Computed values

compound & space group & system & theory & remark & result & measured \\
\hline
CsLuSeTe & R3m & - & DFT (PBEsol) & - & electron effective mass m* 0.41 mₑ & - \\
silicon carbide & P3m1 & - & GFN1-xTB (tight binding) & - & atomic volume 11.3 Å³ per atom & SiC (R3m): volume = 10.33 Å³/atom (diffraction) \\
SrMg2InSn & I4mm & - & PET-OMAD-S (machine-learned potential) & - & atomic volume 27.2 Å³ per atom & - \\
Pt2Cu3Ni3 & Fmmm & - & r2SCAN meta-GGA & - & ρ_calc 12.89 g/cm^3; nearest-neighbor distance averaged over all atoms 2.582 Å; a 7.297 Å; b lattice parameter 7.306 Å; unit-cell edge length c 7.313 Å; average distance from Ni to its 12 nearest neighbors 2.583 Å & - \\
Rb₂SeBr₄ & I4/mmm & biaxially strained by -1% in the (110) plane & SevenNet-l3i5 (machine-learned potential) & - & atomic volume 41.0 Å³ per atom & - \\
Li₃MoO₃F₃ & R3 & biaxially strained by -2% in the (0001) plane & r2SCAN meta-GGA & - & a 4.940 Å; unit-cell edge length c 14.01 Å; ρ_calc 3.731 g/cm^3; nearest-neighbor distance averaged over all atoms 1.862 Å; min. F–1NN distance 1.920 Å; maximum first-shell F–neighbour separation r_max 2.128 Å & - \\
TiPt₂In & P4/mmm & - & DFT (PBEsol) & - & ρ_calc 13.95 g/cm^3; nearest-neighbor distance averaged over all atoms 2.736 Å; a 3.364 Å; unit-cell edge length c 5.819 Å; mean bond length between the Ti site and its 10 nearest neighbours 2.766 Å & - \\
Al2Ga2GeAs2Se & C2 & - & GW (G0W0 from HSE06) & - & calculated bandgap 2.00 eV & - \\
Sn₂MnO₄ & P4₂/mbc & - & DFT (PBEsol) & not the ground state & electronic density of states near the Fermi level (within about 0.4 eV) 0.199 states/eV per atom; spin polarization near the Fermi level -14.88 %; maximum spin magnetic moment on a single atom 2.475 Bohr magnetons & - \\
AlBNP & P3m1 & -3% uniaxial strain along [1-100], other dimensions held & SCAN & - & strain energy 13.52 meV atom⁻¹; σ_uniaxial (tensile > 0) -12.72 GPa & - \\
Sc₃Ag₂Zn & P4/mmm & using the Sc₃Cu₂Zn cell parameters & HSE06 hybrid DFT & - & lowest q = 0 optical phonon frequency ν_opt (minus sign if imaginary) 94.85 cm^-1 & - \\
MgPb₃Sn₂Se₆ & P3m1 & - & r2SCAN meta-GGA & without LO-TO splitting & maximum zone-center phonon frequency (no LO-TO splitting) 234 cm^-1 & - \\
Nb3WMo4 & P4/mmm & - & HSE06 hybrid DFT & without LO-TO splitting & maximum zone-center phonon frequency (no LO-TO splitting) 271 cm^-1 & - \\
La₂Pd₂GeAs & P6̄m2 & - & r2SCAN meta-GGA & - & electronic density of states near the Fermi level (within about 0.2 eV) 0.522 states/eV per atom; isotropically averaged Drude plasma energy 3.057 eV; Drude ħω_p (ab-plane component) 3.657 eV; c-axis unscreened plasma energy 1.131 eV; ρ_0λ averaged over transport directions 23.80 10⁻¹⁶ Ω m²; in-plane ρ_0 × λ (⊥ c) 18.79 10⁻¹⁶ Ω m² & - \\
rock-salt cadmium oxide & - & - & PBEsol+D3(BJ) & - & electronic density of states near the Fermi level (within about 0.2 eV) 0.220 states/eV per atom; mean magnitude of the group velocity on the Fermi surface 2.417 10⁵ m/s & - \\
GaAl₃N₃P & Amm2 & uniaxial [010] strain of -0.5% & HSE06 hybrid DFT & - & calculated smallest direct gap 0.404 eV & - \\
Na₂CuTaS₄ & I4̄2m & - & evGW0@r2SCAN & - & calculated bandgap 2.24 eV & - \\
Hf₂ZrPbO₈ & I4̄ & - & DFT (PBEsol) & doubtful: two programs disagree under PBEsol & directionally averaged hole effective mass (harmonic mean) 1.809 mₑ & - \\
lithium metatitanate & Cmmm & - & SCAN0 & - & calculated smallest direct gap 5.649 eV & - \\
wurtzite ZnO & P63mc & -1.5% biaxial strain in the (10-10) plane & r2SCAN meta-GGA & - & calculated bandgap 1.24 eV & unstrained ZnO (P63mc): band gap = 3.2 eV (300 K) \\
Sc2AlN3 & P2/m & - & DFT-LDA & - & E_f -1.96 eV/atom & - \\
HgRh2NiC & P4/mmm & - & HSE06 hybrid DFT & - & atomic volume 12.8 Å³ per atom & - \\
NbW₄VC₆ & P6̄m2 & - & revTPSS & - & atomic volume 10.3 Å³ per atom & - \\
ordered Cd₀.₆Hg₀.₄Se & I4̄m2 & uniaxial [100] strain of +2% & HSE06 hybrid DFT & - & calculated smallest direct gap 0.681 eV; strain energy 1.670 meV atom⁻¹; σ_uniaxial (tensile > 0) 0.921 GPa & - \\